DFT results

Crystal	Symmetry	System	Theory	Remark	Result	experimental value
Be3CdO4	Pm	+3% biaxial strain in the (001) plane	HSE06@PBE	doubtful: the step to a band edge, which was taken from another method's bands, may not hold here	calculated band gap 3.47 eV	-
ZnCd₄Te₅	#44	-2% biaxial strain in the (001) plane	PET-OMAD-S (machine-learned potential)	-	volume 32.4 Å³/atom	-
Cd₅MgS₆	#157	+1% uniaxial strain along [0001]	r2SCAN	-	lattice constant a 7.147 Å; lattice constant c 6.793 Å; density 4.303 g/cm³; mean distance to the nearest neighbour 2.507 Å; shortest distance from Mg to its first shell of neighbours 2.451 Å; longest distance from Mg to its first shell of neighbours 2.454 Å	-
strontium iodide	#62	+1.5% uniaxial strain along [100]	HSE06@PBE	-	calculated band gap 4.69 eV	-
GeSnS₂Se₂	-	2D sheet, +1.2% uniaxial strain along a shortest lattice vector	LDA	-	calculated band gap 0.38 eV	-
TiSSe	-	2D sheet, on the lattice of SnSSe	HSEsol	-	calculated smallest direct gap 1.064 eV	-
ScGa2AlN4	P-42m	-	LDA	-	hole mass (harmonic mean over directions) 1.585 m_e	-
Rh₅B₄	#194	-1% uniaxial strain along [11-20]	PBEsol	-	energy relative to the unstrained cell 0.678 meV/atom; uniaxial stress, positive in tension -1.913 GPa	-
yttrium niobate	#65	at 7.5 GPa	PBE	-	lattice constant a 6.844 Å; lattice constant b 7.019 Å; lattice constant c 3.208 Å; density 5.296 g/cm³; mean distance to the nearest neighbour 2.009 Å	YNbO4 (C2/c) at ambient pressure: density 5.52 g/cm³
MgK₂F₂Cl₂	#139	-	vdW-DF2	-	hole mass (harmonic mean over directions) 1.855 m_e	-
PbCd₂SSe₂	#119	-	SevenNet-l3i5 (machine-learned potential)	-	energy of formation -0.54 eV/atom	-
rock-salt KBr	Fm-3m	-	r2SCAN	-	shear modulus (Hill average) 8.65 GPa; Young's modulus (Hill average) 22.01 GPa; elastic constant C11 39.14 GPa; elastic constant C12 4.57 GPa; elastic constant C44 5.23 GPa	shear modulus 7.9 GPa, Young's modulus 27 GPa, C11 34.68 GPa (NaCl type, single crystal, 298 K, adiabatic), C12 6 GPa (single crystal, diffuse X-ray scattering), C44 5.05 GPa (adiabatic)
Ti2PtPdSi4	Pm	-1.2% biaxial strain in the (100) plane	WC	-	calculated band gap 0.00 eV	-
HfZr4V2N7	Cm	+2% biaxial strain in the (001) plane, other dimensions held	PET-MAD-S 1.6 (machine-learned potential)	-	energy relative to the unstrained cell 14.48 meV/atom; mean in-plane stress, positive in tension 9.767 GPa	-
gamma′-Fe₄C	-	no spin	LDA	-	density of states within about 0.4 eV of the Fermi level 2.083 states/eV per atom	-
TiTeO₄	#65	-	PBEsol	doubtful	calculated band gap 0.85 eV	-
TiSiC₂	#156	+2% biaxial strain in the (0001) plane	PET-OMat-S (machine-learned potential)	-	lowest optical phonon at the zone centre (negative if imaginary) 198.7 cm⁻¹	-
rutile tin dioxide	-	+2.4% shear strain between [001] and [100]	PBEsol	-	energy relative to the unstrained cell 1.954 meV/atom; shear stress 2.134 GPa	-
TiMgB₄	#47	-	SevenNet-0 (machine-learned potential)	without LO-TO splitting	top optical phonon 842 cm-1	-
MoWS₂Se₂	#156	-1% uniaxial strain along [11-20]	r2SCAN0	-	calculated smallest direct gap 2.020 eV	MoWS2Se2 (alloy, P63/mmc): optical gap 1.74 eV (nanostructure, UV-Vis absorbance)
Ga₄Y₃N₇	#12	-	PBE	doubtful: it includes the strain energy of another functional's geometry	energy of formation -0.71 eV/atom	-
famatinite Cu₃SbS₄	-	+0.75% biaxial strain in the (001) plane	PBEsol	-	volume 19.2 Å³/atom	unstrained Cu3SbS4 (I-42m): volume 19.49 Å³/atom (diffraction)
AlGa₂P₃	#119	-1.6% biaxial strain in the (001) plane	PBE	-	volume 20.5 Å³/atom	-
α-quartz SiO2	P3221	-	PBEsol	-	mean electron mass 0.50 m_e	SiO2 (amorphous): electron mass 0.5 m_e (film, tunnelling effective mass, thermally grown thin oxide, Fowler-Nordheim tunnelling)
TiVO4	Pc	+3.38% shear strain between [001] and [010]	LDA	-	net moment 0.16 μB/atom	-
ZnHfO₃	#155	-	PBEsol	-	hole mass (harmonic mean over directions) 1.657 m_e	-
HfCs₂S₃	#11	-2.25% uniaxial strain along [001]	HSE06@PBE	-	calculated band gap 2.54 eV	-
Fe2Co3Pd3	P-4m2	-	PET-OMat-S (machine-learned potential)	-	lowest optical phonon at the zone centre (negative if imaginary) 103.5 cm⁻¹	-
Pb₃Sn₂CGe₄	#44	-	SCAN	-	density of states within about 0.2 eV of the Fermi level 0.169 states/eV per atom	-
BiInNi₂	#31	+2.4% uniaxial strain along [010]	PBEsol	-	density of states within about 0.2 eV of the Fermi level 0.611 states/eV per atom; energy relative to the unstrained cell 1.738 meV/atom; uniaxial stress, positive in tension 1.437 GPa	-
wurtzite indium antimonide	-	-	PBEsol	-	volume 34.5 Å³/atom	InSb (F-43m): volume 33.85 Å³/atom (diffraction)
Hg₂CaSb₂	#139	at 8 GPa	PBEsol	doubtful	change in volume -13.58 %	-